Benchmark for MgCoGe (P4/nmm)

Lattice constant a: calculated: r2SCAN meta-GGA 3.855 Å; GGA-PBEsol 3.842 Å | measured: 3.896 Å (X-ray diffraction)
Lattice constant c: calculated: GGA-PBEsol 6.114 Å; r2SCAN meta-GGA 6.119 Å | measured: 6.193 Å (X-ray diffraction)